Calculated properties

Q: What does r2SCAN+U give for orthorhombic perovskite LaVO3?
A: The mass density is 6.50 g cm⁻³.

Q: What does r2SCAN meta-GGA give for a (0001)-oriented surface of SrGaC3 in P6/mmm?
A: The surface energy is 0.51 J m-2.

Q: What does r2SCAN meta-GGA give for K2TaSbO6 in R3?
A: The calculated bandgap energy is 3.36 eV.

Q: What does r2SCAN+U give for CuO in Pbam?
A: The volume per atom is 10.5 A^3/atom.
When CuO (C2/c) is measured, the volume is 10.13 Å³/atom (diffraction).

Task: estimate the r2SCAN meta-GGA result for TiFeCo4Ge2 in I4_1/amd.
Answer: mass density 8.44 g cm⁻³, energy above the convex hull of competing phases 20 meV per atom, crystal binding energy relative to isolated atoms 4.84 eV per atom and density of states at the Fermi energy 0.30 per eV per atom

Task: estimate the r2SCAN+rVV10 result for Nb3Ag in Pm-3n.
Answer: bulk modulus B0 178 GPa

Task: estimate the Boltzmann equation in r2SCAN result for Mg2VO3 in P-3m1 (temperature: 300).
Answer: r2SCAN Boltzmann-equation mean phonon linewidth relative to frequency at 300 K 0.64 % and off-diagonal share of the lattice thermal conductivity at 300 K from r2SCAN Boltzmann transport 0.95 %

Task: estimate the r2SCAN meta-GGA result for Ag3In8Ga in Pm-3m.
Answer: ωp,mid/ωp,max (principal values) 1, flat-surface solar absorptance 18 %, light transmittance τv of a layer of thickness 10 nm under daylight illumination 18 %, plasmonic quality factor −ε1/ε2 at 633 nm 1.51, R(633 nm) 83 % and reflectivity difference ΔR between polarisations at λ = 633 nm 0 points

Q: What does r2SCAN+rVV10 give for TmZrPtAgSn2 in R3m?
A: The mass density is 9.83 g cm⁻³.

Task: estimate the Boltzmann equation in PET-MAD, on a structure that the potential relaxed and DFT didn't result for HgBe4Te5 in I-4m2 (temperature: 300).
Answer: average κL at 300 K (MLIP, BTE) 5.97 W/m·K, κL along the highest-κL direction (BTE, MLIP, 300 K) 7.71 W/m·K, Boltzmann-transport lattice thermal conductivity κl along the poorest-conducting direction at 300 K from a machine-learned force field 2.50 W/m·K, lattice thermal conductivity anisotropy ratio κ_max/κ_min at 300 K (BTE, machine-learned potential) 3.08, directionally averaged lattice thermal conductivity κL of the isotopically pure crystal at 300 K from the phonon BTE with an ML potential 6.38 W/m·K and mean relative phonon linewidth at 300 K (BTE, machine-learning potential) 1.09 %

Q: What does Eliashberg theory (on r2SCAN's linear response, with PBEsol's spin-orbit correction) give for Th3P4-type La3Te4?
A: The ξ_clean (r²SCAN, incl. spin-orbit coupling correction, if any) is 30 nm, the λ⟨ω²⟩ (r2SCAN, with any SOC correction) is 81 meV² and the ω_log is 8.3 meV.

Q: What does r2SCAN meta-GGA give for LiLa2AuO6 in P21/c?
A: The bulk modulus B0 is 104 GPa.

Q: What does r2SCAN meta-GGA give for a (100)-oriented surface of LiBiS2 in Pnma?
A: The surface energy is 0.41 J m-2.

Q: What does r2SCAN+rVV10 give for Na2BaS4 in I4/mcm?
A: The magnetic moment is 0.00 μB per atom.

Task: estimate the r2SCAN meta-GGA result for Mg2ZrAlB8 in Pm.
Answer: mass density 3.71 g cm⁻³, energy above the convex hull of competing phases 42 meV per atom, crystal binding energy relative to isolated atoms 5.55 eV per atom and density of states at the Fermi energy 0.11 per eV per atom

Q: What does r2SCAN meta-GGA give for CsInO2 in Pnma?
A: The formation energy is -1.62 eV per atom.

Task: estimate the r2SCAN+DMFT at 600 K with a U on the anions, paramagnetic, at long wavelengths result for O'3-NaNiO2 in C2/m (double counting: following, bands: r2scan, kelvin: 600, wavelength: 633).
Answer: n(ω→0) from DMFT 2.19

Q: What does r2SCAN meta-GGA give for LaGa2AlN4 in P3_121?
A: The bulk modulus B0 is 168 GPa.

Q: What does HSE06+D3 give for CdGa4Sb4Se in R3m?
A: The volume per atom is 27.7 A^3/atom.

Q: What does r2SCAN meta-GGA give for a (100)-oriented surface of SrOs3RhB4 in P2?
A: The surface energy is 1.86 J m-2.

Task: estimate the r2SCAN meta-GGA result for the (100) surface of Pb4Sn2TaSbO13 in C2.
Answer: surface energy 0.93 J m-2

Task: estimate the DD-r2SCANH with spin-orbit coupling result for Y2Ti3O9 in P2_12_12_1.
Answer: calculated bandgap energy 4.88 eV

Q: What does r2SCAN meta-GGA give for WTe9O30 in R-3?
A: The modulus of rigidity is 115 GPa and the elastic modulus (E) is 254 GPa.

Task: estimate the r2SCAN meta-GGA result for a (11-22)-oriented surface of TiC in P6_3/mmc.
Answer: workfunction 2.68 eV
Measurements on TiC (Fm-3m) find a work function of 3.35 eV (thermionic emission).

Task: estimate the r2SCAN meta-GGA result for YCu3Ga2 in P6/mmm.
Answer: volume per atom 15.6 A^3/atom

Q: What does r2SCAN meta-GGA give for ScZrPd6 in I4mm?
A: The bulk modulus B0 is 169 GPa.

Q: What does r2SCAN+U give for LaMoO3 in Pnma?
A: The magnetic moment is 0.00 μB per atom.

Q: What does HSE06 hybrid DFT give for Mg3HgS8 in R-3?
A: The calculated bandgap energy is 2.47 eV.

Task: estimate the Boltzmann equation in PET-MAD, on a structure that the potential relaxed and DFT didn't result for YScB2O6 in R-3 (temperature: 300, grain: 20).
Answer: average κL at 300 K (MLIP, BTE) 8.13 W/m·K, κL along the highest-κL direction (BTE, MLIP, 300 K) 8.60 W/m·K, Boltzmann-transport lattice thermal conductivity κl along the poorest-conducting direction at 300 K from a machine-learned force field 7.90 W/m·K, lattice thermal conductivity anisotropy ratio κ_max/κ_min at 300 K (BTE, machine-learned potential) 1.09, directionally averaged lattice thermal conductivity κL of the isotopically pure crystal at 300 K from the phonon BTE with an ML potential 8.21 W/m·K and mean relative phonon linewidth at 300 K (BTE, machine-learning potential) 1.84 %

Task: estimate the r2SCAN meta-GGA result for HfTa2ReOsB2 in Amm2.
Answer: modulus of rigidity 186 GPa and elastic modulus (E) 458 GPa

Q: What does r2SCAN meta-GGA give for Ba3Ru4O12 in Im-3m?
A: The formation energy is -1.76 eV per atom.

Task: estimate the r2SCAN meta-GGA result for Mg2AlB6 in P6/mmm.
Answer: magnetic moment 0.00 μB per atom